DFT results

formula & symmetry & functional & V/N [Å³/atom] & measured \\
\hline
InNb$_2$Hf$_2$ & I4/mmm & r2SCAN meta-GGA & 20 & - \\
Cu$_6$RhNiSr$_2$ & R-3 & r2SCAN meta-GGA & 18 & - \\
Cr$_2$Mn$_2$Li$_3$O$_8$ & P-1 & r2SCAN+U & 9 & - \\
SrNiSi & C2/m & r2SCAN meta-GGA & 22 & - \\
Ti$_4$GaC$_2$Bi & P-6m2 & r2SCAN meta-GGA & 15 & - \\
C$_5$H$_{12}$BrNO & P2$_1$/m & r2SCAN+rVV10 & 9 & volume 10.03 Å³/atom (293 K, diffraction) \\
ZrTm$_2$Rb$_2$S$_6$ & C2/m & r2SCAN+rVV10 & 27 & - \\
SnZnAc$_2$O$_6$ & P2$_1$/c & r2SCAN meta-GGA & 14 & - \\